orthorhombic TaAu (Pmma) / PBEsol / Poisson's ratio (Hill): 0.352 / polycrystalline longitudinal elastic wave velocity v_l: 4.096 km s⁻¹ / polycrystalline shear wave velocity: 1.956 km s⁻¹ / elastic-constant Debye temperature T_D: 255.1 K
orthorhombic WMoRh₂ (Pmm2) / PBEsol+DMFT / calculated band-gap energy: 0.00 eV
tetragonal LiCuGa₂S₄ (I-42m) / PBEsol / cell volume per atom: 18.8 A^3/atom
trigonal MoSnSSe₃ (P3m1) / HSE06 / calculated band-gap energy: 0.00 eV
tetragonal B₂NP (P-4m2), (001) plane strained biaxially by +2.4% / PET-OMat-S (machine-learned potential) / strain-induced change in total energy: 15.36 meV per atom / mean in-plane stress σ_∥ (positive = tensile): 11.39 GPa
cubic indium nitride (InN) (F-43m) / PET-MAD-S 1.6+D3(BJ) (machine-learned potential) / cell volume per atom: 15.4 A^3/atom [experiment: InN (P63mc): volume 15.39 Å³/atom (diffraction)]
ThSi2-type YSi2 (I41/amd), +3% uniaxial strain along [100] / r2SCAN+D3(BJ)-ATM+SOC / DOS within ~0.2 eV of E_F: 0.436 states/eV per atom / strain-induced change in total energy: 3.321 meV per atom / σ (uniaxial, tension positive): 1.246 GPa
rhombohedral Sn₂Si₃C₄Ge (R3m), pressurized to 3 GPa / PET-OMAD-S (machine-learned potential) (remark: without LO-TO splitting) / top zone-centre optical mode: 830 cm⁻¹